r2SCAN run on tetragonal Zr5C2N3(110) slab [I4/mmm], 4.6 Å thick film finished: nearest-neighbor distance averaged over all atoms = 2.220 Å, separation of the film's two opposite outermost atomic planes = 2.313 Å, separation of the closest pair of atoms = 2.186 Å
AM05 run on HfGeSi2O8 [Immm], neutral Si vacancy, 48-atom cell (remark: doubtful: the moment doesn't fit the electron count, so bands are partly filled on this k-mesh) finished: cell spin magnetic moment = 2.889 μB, maximum local spin moment = 0.542 μB
N12-SX run on hexagonal Ba3IrC3N3(0001) slab [P63/m], 11.4 Å thick film finished: theoretical VBM–CBM gap = 0.54 eV
LDA run on Li2CuRhO4 [P2/m], Al substituting for Cu, 1 in 4 finished: mean density of states in a window of roughly ±0.4 eV centred on E_F = 0.490 states/eV per atom, spin polarization P close to the Fermi level = -8.74 %, cell spin magnetic moment = 0.834 μB, maximum local spin moment = 0.285 μB
r2SCAN run on AuGeP2 [I-42d] finished: mean atomic volume = 20.7 Å3/atom
optB88-vdW run on AgAuAs2O4 [Pm] (remark: doubtful: it includes the strain energy of another functional's geometry) finished: enthalpy of formation = -0.57 eV/atom
HSE06 run on Nb2IrAl3, slab cut parallel to the (10-10) plane, ~9 Å thick, indexed on the ordered crystal's axes, outermost Al replaced by Co finished: theoretical VBM–CBM gap = 0.00 eV
r²SCAN+SOC run on tetragonal Fe2TlS2 [I4/mmm] finished: mean density of states in a window of roughly ±0.4 eV centred on E_F = 0.467 states/eV per atom
r²SCAN+D3(BJ) run on rhombohedral ZrS2 [R-3m], 2D sheet, number of layers: 1 finished: valence band maximum below the vacuum level = 6.79 eV; vs lab value: ZrS2 (P-3m1): ionisation energy = 6.9 eV (single crystal, (001) face, photoemission threshold)
HSE06 run on tetragonal BaAg4Sb2(100) slab [P42/mnm], 4.2 Å thick film finished: workfunction = 3.97 eV
N12-SX run on cubic MnO2(001) slab [Fd-3m], 8.0 Å thick film (remark: not the ground state) finished: valence band maximum below the vacuum level = 7.44 eV
HISS run on CsMo3Te3, (10-10) film, about 9 Å thick, with Na for the outermost Cs finished: theoretical VBM–CBM gap = 0.00 eV
r2SCAN run on monoclinic NaTlCdTe2 [C2/m], bismuth incorporated on the cadmium sublattice, 1/6 substitution finished: length of lattice vector a = 18.20 Å, unit-cell parameter b = 4.936 Å, c-axis length = 8.772 Å, mean dopant–neighbour distance over the 4 closest atoms = 3.164 Å, atomic volume change ΔΩ/Ω_0 = 1.840 %
HSE12 run on tetragonal Ru2PtNiAl4(110) slab [P4/mmm], 6.4 Å thick film finished: theoretical VBM–CBM gap = 0.00 eV
r2SCAN run on rhombohedral Hf2GaN(11-20) slab [R-3m], 9.5 Å thick film finished: surface energy γ = 1.98 J/m^2
PBEsol run on Co2B [I4/mcm], Pd substituting for Co, 1 in 16 finished: length of lattice vector a = 4.939 Å, c-axis length = 4.230 Å, mean dopant–neighbour distance over the 15 closest atoms = 2.503 Å, atomic volume change ΔΩ/Ω_0 = 2.620 %